Computed values

formula  symmetry  lab value  functional  formation energy from the elements [eV/atom]
CuFeSi  Cmcm  -  SevenNet-l3i5 (machine-learned potential)  0.0
Al₄ScY₃O₁₂  Pm  -  DFT-r2SCAN  -3.6
CoIr3Ge2  P3m1  -  DFT-PBEsol  -0.1
PtAl₂ (platinum dialuminide)  I4/mmm  PtAl2 (Fm-3m): formation enthalpy = -252 kJ/mol (quoted from the de Boer and Pretorius compilations)  DFT-r2SCAN  -0.8